DFT results

When unstrained AlAs (F-43m) is measured, the volume is 22.67 Å³/atom (diffraction). According to PBEsol+D3, WZ aluminum arsenide (under uniaxial strain of -2% in the [0001] direction) has a cell volume per atom of 23 Å3/atom.

At the PBEsol level, Ca₂ScBiO₆ (Fm3̄m) shows a cell volume per atom of 14 Å3/atom.

At the PBEsol level, TaNb₂W₃Al₂ (C2) shows a cell volume per atom of 16 Å3/atom.

According to r²SCAN, BaGa₂Se₄ (Cccm) (ε_biax = +0.75% in the (010) plane) has a cell volume per atom of 30 Å3/atom.

According to r²SCAN, CdAl₂C (P6₃/mmc) has a cell volume per atom of 14 Å3/atom.

At the SOGGA level, Ti₄CoRh (P4/mmm) shows a cell volume per atom of 14 Å3/atom.

At the PBEsol level, AgAlGeSe4 (I-4) shows a cell volume per atom of 24 Å3/atom.

At the PBEsol level, Ag₅Cu₃ (P2/m) shows a cell volume per atom of 15 Å3/atom.

Experiment gives unstrained MnPd3 (I4/mmm) a volume of 14.83 Å³/atom (diffraction). At the r²SCAN level, ZrAl3-type MnPd₃ (ε_biax = +2% in the (100) plane) shows a cell volume per atom of 15 Å3/atom.

At the r²SCAN level, Nb₂TaC₂ (C2/c) shows a cell volume per atom of 13 Å3/atom.

At the PBEsol level, GaAl₃N₄ (P4̄3m) shows a cell volume per atom of 11 Å3/atom.

According to r²SCAN, Hg₃Zn₂Se₅ (Cm) (under uniaxial strain of +1% in the [100] direction) has a cell volume per atom of 27 Å3/atom.

According to SevenNet-0 (machine-learned potential), Sn5SSe4 (C2/m) (at 6 GPa) has a cell volume per atom of 25 Å3/atom.

Experiment gives Bi3O4Br (Pnna) a volume of 19.23 Å³/atom (diffraction). At the MACE-MPA-0 (machine-learned potential) level, Bi₃O₄Br (P4/mmm) shows a cell volume per atom of 19 Å3/atom.

According to r²SCAN+rVV10, Ge8SiC7 (P3m1) has a cell volume per atom of 14 Å3/atom.

At the PET-OMat-S+D3(BJ) (machine-learned potential) level, Ba₃Sr₅Ti₈O₂₄ (P4/mmm) (ε_biax = -1.5% in the (110) plane) shows a cell volume per atom of 12 Å3/atom.